With DFT-PBEsol, we obtain for GaAlN2 (P3m1) (-1% biaxial strain in the (0001) plane) an εs of 9.
Calculations on ZrSiC₂ (P3m1) (uniaxial ε_[11̄00] = +3%, ε⊥ = 0) with DFT-PBE (remark: doubtful) yield an εs of 22.
Calculations on the magnesium cadmium oxide Mg₃CdO₄ (Pm3̄m) (-2% isotropic strain within the (001) plane) with DFT-PBEsol yield an εs of 21.
In experiments on unstrained GaP (cubic, F-43m), the static permittivity is 11.1. Calculations on gallium phosphide (R3̄m) (-1.6% isotropic strain within the (101̄0) plane) with DFT-PBE (remark: doubtful) yield an εs of 14.
With DFT (LDA), we obtain for TiSnS4 (I-4) (-1.5% uniaxial strain along [001]) (remark: doubtful) an εs of 13.
Calculations on Al₂AsP (P4̄m2) ([110] axis strained uniaxially by -1%) with DFT-PBE yield an εs of 11.
As measured, unstrained Si2N2O (Cmc21) has a static permittivity of 6.17 (dielectric measurement at 1 MHz). With DFT (LDA), we obtain for sinoite (disilicon dinitride oxide) ([100] axis strained uniaxially by -2.4%) an εs of 6.
Experimentally, unstrained LiH (Fm-3m) has a static permittivity of 12.9 (table mostly at 300 K). With DFT-PBE, we obtain for rock-salt lithium hydride (uniaxial ε_[111] = +2%, ε⊥ = 0) an εs of 15.